Calculated properties

| compound | symmetry | theory | result | observed |
|---|---|---|---|---|
| L21 Rh₂SnTi | - | DFT (r2SCAN) | calculated density 9.85 g/cm3; cohesive energy 5.41 eV atom⁻¹; N(E_F) 0.992 per eV per atom | - |
| Ra3BaPt2 | P-3m1 | DFT (r2SCAN) | computed band gap 0.00 eV | - |
| B₂N₂ThY | Pmma | DFT (r2SCAN) | magnetic moment 0.00 Bohr magnetons per atom | - |
| AsCa₂O₆Sc | R3̄ | DFT (r2SCAN) | calculated density 4.38 g/cm3; cohesive energy 5.68 eV atom⁻¹ | - |
| RbMgCl3 | Pm-3m | r2SCAN+rVV10 | atomic volume 24.6 Å3/atom | RbMgCl3 (P63/mmc): volume 25.54 Å³/atom (diffraction) |
| CdInLiO₃ | C2/m | DFT (r2SCAN) | calculated density 6.62 g/cm3; decomposition energy (negative if stable) 26 meV atom⁻¹; cohesive energy 3.95 eV atom⁻¹ | - |
| alpha-quartz beryllium fluoride | - | DFT (r2SCAN) | atomic volume 10.8 Å3/atom | volume 11.21 Å³/atom (100 K, diffraction) |
| Li2CN2 | I4/mmm | r2SCAN+D4 | wavenumber of the softest optical phonon 290 cm^-1; max. Gamma-point phonon frequency (incl. LO/TO splitting) 2223 cm^-1; combined spectral width of the hyperbolic regions 291 cm^-1; lowest polar phonon frequency 405 cm^-1 | - |